Calculated properties

According to r²SCAN, monoclinic Ca2 Ir2 La3 [C2/m, no. 12] has a La 5d orbital occupancy per atom of 2.3, a lanthanum 5d band centre (filled states only, Fermi level at zero) of -1.95 eV, a La 4f orbital occupancy per atom of 0.2, a lanthanum 4f band centre (filled states only, Fermi level at zero) of -2.02 eV, an Ir 5d orbital occupancy per atom of 8.2 and an iridium 5d band centre (filled states only, Fermi level at zero) of -2.46 eV.

According to r²SCAN, V4Ge2C [Pbam] has a heat of formation of -0.47 eV/atom.

At the r²SCAN level, Y3Pt9GaB2 [P-3m1] shows a real part of the dielectric function at 633 nm of 2.9 and an ε″(633 nm) of 27.

According to r²SCAN, orthorhombic Ca1 Pd1 Si1 [Imm2, no. 44] has an absorptive part of the interband relative permittivity at 3 eV of 10 and an absorptive part of the interband relative permittivity at 5 eV of 6.6.

According to r²SCAN, triclinic TlC₃H₂S [P1̄, no. 2] has a heat of formation of -0.05 eV/atom.

According to r²SCAN+rVV10, monoclinic Ba2 S9 U3 [C2/c, no. 15] has a minimum uranium–sulfur bond distance d_min of 2.59 Å and a minimum barium–sulfur bond distance d_min of 3.15 Å.

At the r²SCAN level, tetragonal As1 Mn2 Pd9 [P4/mmm, no. 123] shows a heat of formation of -0.31 eV/atom.

At the r²SCAN+rVV10 level, orthorhombic Ba1 Cu1 La1 S2 Se1 [Cmcm, no. 63] shows a hydrostatic pressure coefficient of the energy gap of 0.5 meV/GPa, a calculated V(dE_g/dV) of -0.02 eV, a calculated slope of the minimum direct gap vs. ln(V/V0) of -0.62 eV and a B of 46.7 GPa.

At the r²SCAN+rVV10 level, monoclinic Cd(H₂PO₄)₂·2H₂O [P2₁/c, no. 14] shows a C44 of 27.6 GPa, a C55 of 22.5 GPa, a C66 of 22.0 GPa, a C15 of -15.3 GPa, a C25 of -10.3 GPa and a C35 of -20.8 GPa.

At the r²SCAN level, orthorhombic Fe2 Ir5 V1 [Fmm2, no. 42] shows a V spin moment magnitude (with SOC) of 0.50 Bohr magnetons and a Fe spin moment magnitude (with SOC) of 3.05 Bohr magnetons.

According to r²SCAN, tetragonal Co2 Fe1 Si1 [P4/mmm, no. 123] has a cobalt site moment of 1.52 Bohr magnetons and an iron site moment of 3.08 Bohr magnetons. As measured, Co2 Fe1 Si1 (L2_1 full Heusler, Fm-3m) has an ordered moment of 1.2 μB (for Co, 300 K, XMCD at L2) and an ordered moment of 2.6 μB (for Fe, 300 K, XMCD at L2).

At the r²SCAN level, cubic Mg3 S4 Zn1 [P4̄3m, no. 215] shows a heat of formation of -1.47 eV/atom.